Simulation summary

[mBEEF] In3Ta2HfTi6 (space group Cmmm): E_f = -0.15 eV atom⁻¹
[LDA] AgBTeSe (space group I212121): largest normal-mode wavenumber at the simulation cell's Brillouin-zone center = 573.1 cm⁻¹
[r2SCAN] GaNiPdTi (space group F-43m): cell length a = 6.037 Å, ρ = 8.532 g cm⁻³, nearest-neighbor distance averaged over all atoms = 2.614 Å
[HSE06] Zn2MgO3 (space group P-3m1): theoretical min. direct gap = 3.701 eV; vs measured: Zn2MgO3 (alloy, P63mc): band gap 3.99 eV (film, optical transmission)
[HSE06] ordered ZnS0.5Te0.5 (space group R3m) (remark: without LO-TO splitting): maximum zone-center phonon frequency (no LO-TO splitting) = 324 cm⁻¹
[PBEsol] WTiGe2Si2 (space group F222): E_f = -0.36 eV atom⁻¹
[PBE0] Ca4OS3 (space group Pmn21), +2.4% shear strain between [100] and [010]: lowest zone-center optical phonon frequency (negative if imaginary) = 48.04 cm⁻¹
[optB88-vdW] NiCa2N2 (space group I4/mmm): net magnetization = 0.00 μB/atom
[WC] PbNiScLi (space group F-43m): V/N = 16.1 Å³ per atom
[LDA] Ca2CdTe3 (space group P-3m1): elastic constant C13 = 35.95 GPa, elastic constant C33 = 76.05 GPa, elastic constant C44 = 30.35 GPa, Poisson's ratio νH in the Hill approximation = 0.280, vL (polycrystal) = 3.929 km s⁻¹, vt (polycrystal) = 2.172 km s⁻¹
[r2SCAN] Pt2RbKCs2C4 (space group Cm), -3% biaxial strain in the (010) plane: lowest zone-center optical phonon frequency (negative if imaginary) = -27.60 cm⁻¹
[PBEsol] MgBaPO4F (space group C2/c): isotropic shear modulus μ (Hill approximation) = 28.42 GPa, isotropic Young's modulus in the Voigt–Reuss–Hill (VRH) scheme = 76.98 GPa, Poisson's ratio νH in the Hill approximation = 0.354, vL (polycrystal) = 5.395 km s⁻¹, vt (polycrystal) = 2.564 km s⁻¹
[PBEsol] NbTaSi3C5 (space group P3m1): isotropic shear modulus μ (Hill approximation) = 104.1 GPa, isotropic Young's modulus in the Voigt–Reuss–Hill (VRH) scheme = 267.5 GPa, elastic constant C11 = 397.4 GPa, elastic constant C12 = 118.5 GPa, elastic constant C13 = 109.7 GPa, elastic constant C33 = 393.7 GPa
[HSE06] BaZnOTe (space group P63mc): theoretical min. direct gap = 2.977 eV
[optB88-vdW] VGeAs (space group I4mm): E_f = -0.06 eV atom⁻¹
[PET-OMAD-S (machine-learned potential)] W3Nb5 (space group P4/mmm): E_f = -0.03 eV atom⁻¹
[HSE06] MoOBr2I2 (space group C2/m), +0.75% biaxial strain in the (001) plane: electronic DOS in a window of about ±0.2 eV centered on the Fermi energy = 0.118 states/eV per atom
[PBEsol] ordered InP0.6Sb0.4 (space group I-4m2): elastic constant C44 = 32.46 GPa, Poisson's ratio νH in the Hill approximation = 0.298, estimated Vickers hardness (empirical correlation) = 3.853 GPa, vL (polycrystal) = 4.117 km s⁻¹, vt (polycrystal) = 2.207 km s⁻¹, θD from the mean sound velocity = 239.2 K
[PBEsol] CoRuVSi3 (space group R3m), +1% biaxial strain in the (0001) plane: electronic DOS in a window of about ±0.2 eV centered on the Fermi energy = 0.830 states/eV per atom, energy difference ΔE with respect to the unstrained lattice = 2.803 meV atom⁻¹, direction-averaged in-plane stress σip (positive for tension) = 2.655 GPa
[HSE06] ZnPt2Au (space group I-4m2), -3% biaxial strain in the (001) plane: lowest zone-center optical phonon frequency (negative if imaginary) = 83.52 cm⁻¹
[r2SCAN] Co2YP2 (space group I4/mmm), -2.4% biaxial strain in the (100) plane: net magnetization = 0.31 μB/atom
[SG4] KLi5Bi2 (space group P3m1): bulk modulus B0 = 18 GPa
[HSE12s] Li4TiS4 (space group I-42m): theoretical min. direct gap = 4.053 eV
[MS-PBEl] RhRuBaP2 (space group I-4m2): theoretical bandgap = 0.00 eV
[HSE06] AuYSrS3 (space group Cmcm): E_f = -1.73 eV atom⁻¹
[PBEsol] Al6CuTi (space group P4/mmm): lowest zone-center optical phonon frequency (negative if imaginary) = 69.65 cm⁻¹
[HSE06] MgBeGe2P4 (space group I-4), +2% biaxial strain in the (110) plane, other dimensions held: nearest-neighbor distance averaged over all atoms = 2.308 Å, shortest P–neighbor distance in the first coordination shell = 2.237 Å, distance from P to its farthest first-shell neighbor = 2.511 Å
[r2SCAN] InRu3Ta2 (space group P4/mmm): E_f = -0.40 eV atom⁻¹
[optB88-vdW] RhNa2 (space group Fm-3m): V/N = 25.1 Å³ per atom
[r2SCAN] PtCuF6 (space group R-3), +2% uniaxial strain along [0001], other dimensions held: theoretical bandgap = 0.00 eV
[r2SCAN+D3(BJ)] NbS2IBr (space group P-1): lowest zone-center optical phonon frequency (negative if imaginary) = 63.17 cm⁻¹
[SevenNet-l3i5 (machine-learned potential)] GaSnSb (space group P-3m1) (remark: without LO-TO splitting): maximum zone-center phonon frequency (no LO-TO splitting) = 188 cm⁻¹